Benchmark for Li4P2O7 (P21/c)

### Volume
| source | value | notes |
|---|---|---|
| DFT (r2SCAN) | 10.86 Å³/atom | calculated |
| measured | 10.96 Å³/atom | diffraction |